DFT results

* ZnCuBa2 [R3m, #160], at 4.5 GPa: rev-vdW-DF2 theoretical band gap 0.00 eV
* Al2CaBa2As4 [C2/m, #12]: HSE03 theoretical band gap 0.73 eV
* Pd5Mg [P-62m, #189]: GGA-PBEsol theoretical band gap 0.00 eV
* aluminium nitride (AlN) [P42/mnm, #136], biaxially strained by -2% in the (110) plane: LDA theoretical band gap 4.32 eV [experiment: unstrained AlN (wurtzite, P63mc): band gap = 6.23 eV]
* CaSbN [P21/m]: HSE06 theoretical band gap 0.00 eV
* CdHgBeS3 [Imm2, #44]: r²SCAN theoretical band gap 1.33 eV
* In2Mg6N [Fm-3m, #225]: HSEsol theoretical band gap 0.00 eV
* ordered Cd0.25Zn0.75Se [P3m1, #156]: HSE06 theoretical band gap 1.91 eV [experiment: Cd0.25Zn0.75Se (alloy, F-43m): band gap = 2.46 eV (film, 15 K, photoluminescence)]
* B19 TiPt [Pmma], +2.25% shear strain between [100] and [010]: r2SCAN+rVV10 theoretical band gap 0.00 eV
* HgAg2GeTeS3 [Cm, #8]: HSE06 theoretical band gap 0.83 eV
* CuLi5O2Te [P4/mmm, #123]: GGA-PBEsol theoretical band gap 1.54 eV
* Pb4Cr [Im-3m, #229]: HISS (remark: not the ground state) theoretical band gap 0.00 eV
* RuWN [C2/m, #12]: v2-sregTM theoretical band gap 0.00 eV
* palladium(II) selenate (PdSeO4) [C2/c, #15], at the lattice parameters of PdSO4: HSE06 theoretical band gap 3.41 eV
* Y4GaPS2 [P2/m]: r2SCAN+SOC theoretical band gap 0.00 eV
* Ge2PtSe6 [C2/m, #12]: HISS theoretical band gap 1.08 eV